[DFT (r2SCAN)] TlScS2 (P63/mmc), Hg substituting for Sc, 1-in-8 doping, with +1% equibiaxial strain parallel to (0001): substitution energy E_sub = 6.50 eV
[HSE06@PBE] SrZrO2 (R3m), (11-20) facet, 7.3 Å slab (remark: doubtful: the step to a band edge, which was taken from another method's bands, may not hold here): computed bandgap = 0.24 eV
[DFT (r2SCAN)] Hf3ZrO8 (Amm2), Sc substituting for Hf (site 1 of 2), 1-in-6 replacement: M_tot per cell = 0.999 Bohr magnetons, highest spin magnetic moment among all atomic sites = 0.183 Bohr magnetons
[BLYP] SnGe4SeTe4 (Cm), I substituting for Te (site 4 of 4), 1 in 12 (remark: doubtful: it includes the strain energy of another functional's geometry): substitution energy E_sub = 0.80 eV
[rev-vdW-DF2] WMoSe4 (Pmmn), neutral Se-on-Mo antisite, calculated in a cell of 24 atoms (remark: doubtful: the moment doesn't fit the electron count, so bands are partly filled on this k-mesh): computed width of the largest electronic gap close to EF = 0.324 eV, computed HOMO-LUMO energy gap ΔEHL = 0.000 eV; vs measured: Mo0.5W0.5Se2 (monolayer, P63/mmc): optical gap 1.57 eV (monolayer, 300 K, photoluminescence)
[SevenNet-l3i5 (machine-learned potential)] Ta5NbFe7 (R3m): formation energy from the elements = -0.24 eV per atom
[DFT (PBE)] VTaC2 (P-6): cell volume per atom = 11.0 Å³ per atom
[PET-OMat-S+D3(BJ) (machine-learned potential)] Sb4Se3S3 (P2/m), freestanding sheet, number of layers: 1: cleaving energy = 0.34 J/m2
[AM05] Zintl phase sodium thallide, (001) facet, 11.2 Å slab: electron work function = 2.43 eV
[PW91] BiS2 (bismuth disulfide) (C2/m), (001) facet, 22.0 Å slab: CBM depth below vacuum = 4.03 eV
[SCAN] monoclinic hafnium(IV) oxide, (001) facet, 10.5 Å slab (remark: doubtful: the cells may differ in a second way, such as a distortion that only some of them made, so their differences needn't come from the stated change): ionisation energy = 7.54 eV
[revPBE+D3(BJ)] zinc-blende aluminum monophosphide (F-43m), (110) facet, 11.7 Å slab: CBM depth below vacuum = 4.33 eV
[PBEsol+D3(BJ)] θ-Al2O3 (C2/m), (100) surface, 17.3 Å film: ionisation energy = 6.95 eV
[MACE-MPA-0 (machine-learned potential)] In2GaAlSb4 (R3m): formation energy from the elements = -0.12 eV per atom
[DFT (PBEsol)] Ta2VCo6Ni3 (R3m): N(E) within ~0.4 eV of EF = 0.836 states/eV per atom, spin polarisation near the Fermi level = -15.68 %, highest spin magnetic moment among all atomic sites = 0.346 Bohr magnetons, energy of mixing ΔE_mix (reference states: VCo2Ni and TaCo2Ni, both in space group R-3m) = 14.73 meV per atom
[WC] B2 CoFe: highest spin magnetic moment among all atomic sites = 2.602 Bohr magnetons; vs measured: ordered moment 2.9 μB (for Fe)